Calculated properties

Formula & Space group & System & Method & Remark & Result & observed \\
\hline
Co1 Ge1 W1 & P-62m & (10-10)-plane biaxial strain: -3%, cell clamped out of plane & PET-OMat-S (machine-learned potential) & - & E_strained − E_unstrained 43.56 meV/atom; mean in-plane normal stress in the tension-positive convention -18.60 GPa & - \\
Hf2 O8 Ru1 Ti1 & C222 & - & MACE-MPA-0 (machine-learned potential) & without LO-TO splitting & highest optical phonon frequency at Γ 741 cm^-1 & - \\
Ga2 N3 Y1 & Cm & - & DFT-PBEsol & - & calculated band gap 1.2 eV & - \\
Bi1 Sb1 Te2 & P3m1 & - & PBE+D3(BJ) & without LO-TO splitting & highest optical phonon frequency at Γ 159 cm^-1 & - \\
Al1 In2 N2 Sb1 & Imm2 & - & DFT-PBE & - & E_form 0.0 eV/atom & - \\
MgTiO3 & P4mm & - & DFT (r2SCAN) & - & atomic volume 12 Å3/atom & MgTiO3 (R-3): volume = 10.25 Å³/atom (diffraction) \\
Al2 Cd3 O6 & R3m & - & DFT (LDA) & - & calculated band gap 0.0 eV & - \\
Ge2 Si1 Sn3 & Imm2 & (001)-plane biaxial strain: -1% & GFN1-xTB (tight binding) & - & E_strained − E_unstrained 1.119 meV/atom; mean in-plane normal stress in the tension-positive convention -0.705 GPa & - \\
A15 Nb3Si & Pm-3n & - & DFT (r2SCAN) & - & atomic volume 17 Å3/atom & Nb3Si (Pm-3m): volume = 18.79 Å³/atom (diffraction) \\
ordered Ga0.5In0.5BN2 & P3m1 & - & rev-vdW-DF2 & - & density 5.333 g/cm^3; average nearest-neighbor distance 1.784 Å; unit-cell parameter a 2.755 Å; lattice parameter c 12.42 Å; average distance from the In site to its 4 nearest neighbors 2.499 Å & - \\
Au2 C1 S1 V1 & P-6m2 & - & DFT (LDA) & - & mean density of states in a window of roughly ±0.2 eV centred on EF 0.739 states/eV per atom & - \\
PdNiSi4 & R-3m & - & DFT-PBE & - & atomic volume 15 Å3/atom & - \\
Hf1 N2 Nb1 & Pmmn & - & DFT-PBEsol & - & calculated band gap 0.0 eV & - \\
chalcopyrite LiInS2 & - & - & r2SCAN+D3(BJ) & - & minimum optical phonon frequency ω_min at the Γ point (imaginary modes negative) 86.11 cm^-1 & - \\
Ba2 O4 Sn1 & I4/mmm & - & rigid-ion Morse (force field) & - & G_VRH 48.70 GPa; Hill-averaged Young's modulus 125.8 GPa; elastic stiffness c11 188.1 GPa; elastic stiffness c12 61.75 GPa; elastic stiffness c13 56.29 GPa; elastic stiffness c33 181.9 GPa & - \\
Ga1 Mn1 Ni3 Si1 & Pmma & - & DFT-PBE & - & largest local magnetic moment (spin contribution) 2.750 μB & - \\